Simulation summary

NaFeS3 (space group R-3, No. 148)
functional: r2SCANh
V/N: 19.0 Å3/atom

H2AsPZrO6 (space group P3m1, No. 156)
functional: rVV10
V/N: 13.3 Å3/atom

MoRu (space group Pmma)
functional: MS1
V/N: 14.5 Å3/atom

Fe4Ni5 (space group I4/mmm, No. 139)
functional: EAM (force field)
V/N: 11.2 Å3/atom

VNi (space group P2/m)
functional: vdW-DF3-opt1
V/N: 11.5 Å3/atom

BaCuSb (space group Cmcm, No. 63)
functional: SevenNet-l3i5 (machine-learned potential)
V/N: 29.6 Å3/atom

B1 SrO
functional: r²SCAN
V/N: 17.3 Å3/atom
lab value: volume = 14.99 Å³/atom (diffraction)

Ir6Zn3ZrAl2 (space group Immm, No. 71), +1.5% isotropic strain within the (100) plane
functional: HSE06
V/N: 14.4 Å3/atom